γ-CsI3Pb
functional: B3LYP
calculated direct band gap: 2.91 eV

CeO4P (space group #14)
functional: revPBE
enthalpy of formation: -2.77 eV per atom
measured: formation enthalpy -1964 kJ/mol (powder, 298 K, oxide melt solution calorimetry)

Pb2V2O5(SeO3)2 (space group P-1)
functional: vdW-DF3-opt2
enthalpy of formation: -1.71 eV per atom

GdFeO3-type O3TiY
functional: r2SCAN+D4
calculated bandgap: 0.12 eV
measured: band gap 1.0 eV (perovskite, Mott insulator)

o-C3Fe7 (space group #62)
functional: optB88-vdW
net magnetic moment μ: 1.18 Bohr magnetons per atom

Nb2SnC MAX phase (space group P63/mmc)
functional: RPBE
elastic modulus C33: 239 GPa
elastic modulus C44: 89.0 GPa
elastic modulus C66: 77.3 GPa

1T-S2Zr
functional: vdW-DF3-opt2
mean atomic volume: 22.2 Å3/atom

BaCu2GeS4 (space group #152)
functional: vdW-DF2
enthalpy of formation: -0.93 eV per atom

BiCuOSe (space group #129)
functional: DFT-HSE06
enthalpy of formation: -0.69 eV per atom

L12 FeNi3
functional: PBE0
net magnetic moment μ: 1.52 Bohr magnetons per atom
measured: saturation moment per atom 1.22 μB (single crystal, 300 K, atomically ordered, volume magnetization)

Cl4OW (space group #79)
functional: PBE+U
calculated direct band gap: 2.25 eV

B2Fe2O5 (space group #2)
functional: rVV10
enthalpy of formation: -1.84 eV per atom

tetragonal zircon BiO4V (space group #141)
functional: BLYP
enthalpy of formation: -2.07 eV per atom

FeSi-type CoSi
functional: vdW-DF3-opt2
enthalpy of formation: -0.61 eV per atom
measured: formation enthalpy -100 kJ/mol (298 K)

LaPt (space group #63)
functional: vdW-DF-cx
mean atomic volume: 24.4 Å3/atom

Ni3S2 (space group R32)
functional: OFR2
local spin moment on Ni: 0.00 μB